Computed values

## GaAlAsSb (P3m1), (0001) in-plane biaxial strain of +2%
PET-OMAD-S (machine-learned potential) results
minimum optical phonon frequency ω_min at the Γ point (imaginary modes negative): 53.72 1/cm

## WC-type molybdenum phosphide, -2.25% biaxial strain parallel to (0001), zero out-of-plane strain
DFT-LDA results
minimum optical phonon frequency ω_min at the Γ point (imaginary modes negative): 443.8 1/cm

## NaLaTi2O6 (I-42m)
SevenNet-0 (machine-learned potential) results
minimum optical phonon frequency ω_min at the Γ point (imaginary modes negative): -103.9 1/cm

## PbCdSe2 (R-3m)
DFT-LDA results
minimum optical phonon frequency ω_min at the Γ point (imaginary modes negative): 63.46 1/cm

## Hf2WMo2C5 (R-3m)
PET-OMat-S (machine-learned potential) results
minimum optical phonon frequency ω_min at the Γ point (imaginary modes negative): -29.74 1/cm

## Zn2SeTe (P3m1), strained +1.5% in shear between [1-100] and [0001]
Stillinger-Weber (force field) results
minimum optical phonon frequency ω_min at the Γ point (imaginary modes negative): 76.13 1/cm

## boron nitride (F-43m), (001) in-plane biaxial strain of +1%
DFT (PBE) results
minimum optical phonon frequency ω_min at the Γ point (imaginary modes negative): 1005 1/cm
orientationally averaged electronic relative permittivity ε_r,∞: 4.632
long-wavelength index of refraction (isotropic average): 2.152
optical anisotropy Δn (n_e − n_o): -0.016
experimental value: unstrained BN (cubic (zincblende), F-43m): refractive index 2.117 (at 589 nm, 300 K); unstrained BN (hexagonal layered (hBN), P63/mmc): size of the birefringence 0.9 (single crystal, at 250 nm, optically negative, imaging spectroscopic ellipsometry); unstrained BN (zincblende, F-43m): electronic permittivity 4.5

## BaCaMg4As4 (P2/m), (001) in-plane biaxial strain of -1.6%
DFT (PBEsol) results
minimum optical phonon frequency ω_min at the Γ point (imaginary modes negative): 88.37 1/cm

## hcp Ta (P63/mmc)
DFT-LDA results
minimum optical phonon frequency ω_min at the Γ point (imaginary modes negative): -64.78 1/cm

## FeCo3Ni2 (P3m1)
EAM (force field) results
minimum optical phonon frequency ω_min at the Γ point (imaginary modes negative): 31.42 1/cm

## Si3H (P-3m1), (0001) in-plane biaxial strain of -2%
DFT-LDA results
minimum optical phonon frequency ω_min at the Γ point (imaginary modes negative): 76.63 1/cm

## VFeSb (F-43m)
DFT-LDA results
minimum optical phonon frequency ω_min at the Γ point (imaginary modes negative): 230.3 1/cm

## HgZnTe2 (P-4m2)
DFT (PBEsol) results
minimum optical phonon frequency ω_min at the Γ point (imaginary modes negative): 31.14 1/cm

## InGaN2 (P3m1), uniaxial strain ε = -1.5% along [11-20]
GFN1-xTB (tight binding) results
minimum optical phonon frequency ω_min at the Γ point (imaginary modes negative): 78.54 1/cm

## PbSi3C2Ge2 (Cm)
MACE-MPA-0 (machine-learned potential) results
minimum optical phonon frequency ω_min at the Γ point (imaginary modes negative): 41.04 1/cm

## Ge3C (P-3m1)
DFT (PBEsol) results
minimum optical phonon frequency ω_min at the Γ point (imaginary modes negative): 50.08 1/cm

## hafnium germanate (P-4m2)
MACE-MPA-0 (machine-learned potential) results
minimum optical phonon frequency ω_min at the Γ point (imaginary modes negative): 37.39 1/cm

## Ru2PtNiSi4 (Pm)
MACE-MPA-0 (machine-learned potential) results
minimum optical phonon frequency ω_min at the Γ point (imaginary modes negative): 97.18 1/cm

## SnGeC14 (P-42m)
DFT (PBE) results
minimum optical phonon frequency ω_min at the Γ point (imaginary modes negative): 197.4 1/cm

## EuGa3Al (I4mm)
SevenNet-0 (machine-learned potential) results
minimum optical phonon frequency ω_min at the Γ point (imaginary modes negative): 46.37 1/cm

## InGaAl2N4 (Pm)
DFT (r2SCAN) results
minimum optical phonon frequency ω_min at the Γ point (imaginary modes negative): 120.5 1/cm
orientationally averaged electronic relative permittivity ε_r,∞: 5.144
long-wavelength index of refraction (isotropic average): 2.268

## KZnLaH6 (P3m1), strained +3% in shear between [0001] and [1-100]
DFT (PBEsol) results
minimum optical phonon frequency ω_min at the Γ point (imaginary modes negative): 116.0 1/cm
orientationally averaged electronic relative permittivity ε_r,∞: 6.949

## SiSn (R-3m), +2% biaxial strain parallel to (11-20), zero out-of-plane strain
PET-OMat-S (machine-learned potential) results
minimum optical phonon frequency ω_min at the Γ point (imaginary modes negative): 53.76 1/cm

## rutile-type nickel fluoride, (001) in-plane biaxial strain of +3%
DFT (PBEsol) results
remark: doubtful
minimum optical phonon frequency ω_min at the Γ point (imaginary modes negative): 107.3 1/cm

## MnCoB2 (P2_1/m)
PET-OMat-S (machine-learned potential) results
minimum optical phonon frequency ω_min at the Γ point (imaginary modes negative): 192.4 1/cm

## ZnSnS2 (Pmm2)
PW91 results
minimum optical phonon frequency ω_min at the Γ point (imaginary modes negative): -85.15 1/cm

## rhombohedral barium titanate
DFT (PBE) results
minimum optical phonon frequency ω_min at the Γ point (imaginary modes negative): 157.3 1/cm
orientationally averaged electronic relative permittivity ε_r,∞: 5.515
long-wavelength index of refraction (isotropic average): 2.349
optical anisotropy Δn (n_e − n_o): -0.146
experimental value: BaTiO3 (P4mm): electronic permittivity 5.8 (from n squared), refractive index 2.365 (at 546 nm); BaTiO3 (phase not stated): size of the birefringence 0.061 (single crystal, at 546 nm, melt-grown, ferroelectric phase)

## MoSSe, 2D slab, both in-plane lattice constants changed by +3%
Stillinger-Weber (force field) results
minimum optical phonon frequency ω_min at the Γ point (imaginary modes negative): 200.6 1/cm

## Fe8CoNi3 (P-3m1)
SevenNet-0 (machine-learned potential) results
minimum optical phonon frequency ω_min at the Γ point (imaginary modes negative): 33.47 1/cm

## KSrZrNbO6 (F-43m)
optB88-vdW results
minimum optical phonon frequency ω_min at the Γ point (imaginary modes negative): -99.87 1/cm

## WSSe (P-3m1), uniaxial strain ε = -1.2% along [1-100]
PBE+D3(BJ) results
minimum optical phonon frequency ω_min at the Γ point (imaginary modes negative): 27.87 1/cm

## TaSiC2 (P6_3mc)
MACE-MPA-0 (machine-learned potential) results
minimum optical phonon frequency ω_min at the Γ point (imaginary modes negative): 52.46 1/cm